DFT results

Q: What does PBE give for Co2PdSi6 (space group P-3m1)?
A: The crystallographic density D_x is 5.221 g/cc, the average nearest-neighbour interatomic distance is 2.311 Å, the unit-cell edge length a is 3.852 Å, the unit-cell parameter c is 9.723 Å and the average distance from the Pd site to its 8 nearest neighbors is 2.493 Å.

Q: What does LDA give for orthorhombic ZnHgCdS₃ (space group No. 44) (+2.25% shear deformation between [001] and [100])?
A: The reciprocal of the direction-averaged inverse hole effective mass is 0.188 mₑ, the strain-induced change in total energy is 1.116 meV atom⁻¹ and the shear component of the stress tensor is 0.715 GPa.

Q: What does LAK give for WVSe4 (space group P-6m2) (-2.25% uniaxial strain along [1-100])?
A: The net spin moment is 0.2 Bohr magnetons per atom.

Task: estimate the r2SCAN result for CoNiCuAl3 (space group Cmcm) (at 9 GPa).
Answer: unit-cell edge length a 4.064 Å, b lattice parameter 8.316 Å, unit-cell parameter c 8.217 Å, crystallographic density D_x 6.269 g/cc, average nearest-neighbour interatomic distance 2.398 Å and minimum first-shell distance around Co 2.377 Å

As measured, CaCO3 (Pnma) has a = 7.15, b = 8.48, c = 4.13 Å (diffraction, on the paper's own axes). As measured, unstrained CaCO3 (aragonite, Pnma) has a density of 2.9 g/cm³.
Task: estimate the PBE result for orthorhombic calcium carbonate (CaCO₃) (space group No. 62) (+2% biaxial strain parallel to (010)).
Answer: unit-cell edge length a 6.801 Å, b lattice parameter 8.402 Å, unit-cell parameter c 4.633 Å, crystallographic density D_x 2.511 g/cc, average nearest-neighbour interatomic distance 1.516 Å and minimum first-shell distance around C 1.295 Å

Q: What does vdW-DF-C09 give for tetragonal lead titanate (PbTiO₃) (space group No. 99) (+3.6% biaxial strain parallel to (001))?
A: The strain-induced change in total energy is 27.86 meV atom⁻¹ and the ⟨σ_∥⟩ (tension positive) is 9.723 GPa.

Experimentally, Ba2YTaO6 (Fm-3m) has a = 8.423 Å (powder, X-ray diffraction).
Task: estimate the r2SCAN result for double perovskite barium yttrium tantalate (space group No. 225).
Answer: crystallographic density D_x 7.020 g/cc, average nearest-neighbour interatomic distance 2.220 Å, unit-cell edge length a 8.462 Å and average distance from the Y site to its 6 nearest neighbors 2.235 Å

Task: estimate the PBE+U result for Cu4CrMn3O8 (space group R-3m).
Answer: unit-cell edge length a 3.121 Å and unit-cell parameter c 68.48 Å